According to GGA-PBEsol, In [I4/mmm] has a density of electronic states g(E) within roughly 0.4 eV on either side of the Fermi level of 0.425 states/eV per atom.
According to PBE+D3, $\mathrm{Va_{In}}^{0}$ in InGaP$_{2}$ [P3m1] (supercell size: 36 atoms, reference: pure elements) (remark: doubtful: it includes the strain energy of another functional's geometry) has a ΔE$_{f}$ of 2.99 eV.
According to SevenNet-l3i5 (machine-learned potential), Sr$_{2}$Bi$_{2}$O$_{4}$BrCl [Amm2] has a formation enthalpy of -2.00 eV atom⁻¹.
According to vdW-DF-cx, Ta$_{3}$W$_{3}$C$_{5}$ [Cm] has a density of electronic states g(E) within roughly 0.4 eV on either side of the Fermi level of 0.387 states/eV per atom.
At the r²SCAN level, In$_{3}$PAsSb(1 0 0) surface [Imm2] (t$_{film}$ = 8.6 Å) (remark: doubtful: it includes the strain energy of another functional's geometry) shows a specific surface energy of 0.52 J m⁻².
When HgSe (F-43m) is measured, the ionisation energy is 5.8 eV (photoelectric threshold). According to PBE+D3(BJ), the (110) surface of zinc-blende HgSe [F-43m] (6.6 Å film) has a VBM depth below vacuum of 5.34 eV.
According to GGA-PBEsol, CrZrN$_{2}$ [P4/mmm] has a softest optical mode frequency at q = 0 (negative if unstable) of 158.7 cm⁻¹.
At the PW91 level, Na$_{4}$PdPtAs$_{4}$ [C2/m] (remark: doubtful: it includes the strain energy of another functional's geometry) shows a formation enthalpy of -0.44 eV atom⁻¹.
According to r²SCAN, $\mathrm{Va_{As}}^{0}$ (site 2 of 2) in Ga$_{3}$PAs$_{2}$ [P3m1] (24-atom supercell under +0.5% (0001) biaxial strain ({111} of the parent cubic lattice)) (remark: doubtful) has a net spin magnetic moment per cell of 0.333 μB and a max. atomic spin moment m$_{s}$ of 0.046 μB.
According to r²SCAN, $\mathrm{Bi_{Ge}}$ in Sn$_{3}$Ge$_{2}$SiN$_{8}$ [Imm2] (1 out of 4) has a ΔE$_{sub}$ of 3.43 eV.
According to r²SCAN, CoNiAl5 [Cm] has a density of electronic states g(E) within roughly 0.2 eV on either side of the Fermi level of 0.469 states/eV per atom.
When GeO2 (P3221) is measured, the volume is 13.54 Å³/atom (298 K, diffraction). At the rev-vdW-DF2 level, quartz-type GeO$_{2}$ shows an atomic volume of 13.5 Å³ per atom.